Simulation summary

At the r²SCAN level, Mo3S8W in No. 187 shows a calculated lowest direct bandgap of 1.682 eV.

At the HSEsol level, a sheet of Pb2SeS shows a calculated lowest direct bandgap of 1.814 eV.

According to GGA-PBE, raspite (lead(II) tungstate) in No. 14 has a cell length a of 5.697 angstrom, a lattice parameter b of 5.080 angstrom, a unit-cell parameter c of 13.93 angstrom, a volumetric mass density of 7.961 g/cm3, a mean nearest-neighbour distance of 1.943 angstrom and a cell angle beta (conventional cell) of 109.7 °. Measurements on it find a = 5.567, c = 13.577 Å (single crystal, single-crystal X-ray diffraction, on the paper's own axes) and a density of 8.46 g/cm³ (raspite, monoclinic, 298 K).

According to r²SCAN, Fe2Mn in No. 164 ((0001)-plane biaxial strain: -2%) has a DOS within ~0.2 eV of E_F of 0.831 states/eV per atom, a spin polarisation of the electronic states near the Fermi level of 48.92 % and a maximum local spin moment of 2.423 μ_B.

At the GGA-PBE level, ZnCo2Ge in Fm-3m shows a frequency of the lowest Γ-point optical mode (negative values denote imaginary frequencies) of 181.8 cm^-1.

According to LDA, HfS8Zr3 in No. 215 has a frequency of the lowest Γ-point optical mode (negative values denote imaginary frequencies) of 19.86 cm^-1.

According to EAM (force field), Au6PdPt in No. 123 has an average volume per atom of 16 Å3/atom.

According to r²SCAN, fcc platinum has a DOS within ~0.2 eV of E_F of 1.687 states/eV per atom and an average Fermi velocity of 4.481 10⁵ m/s.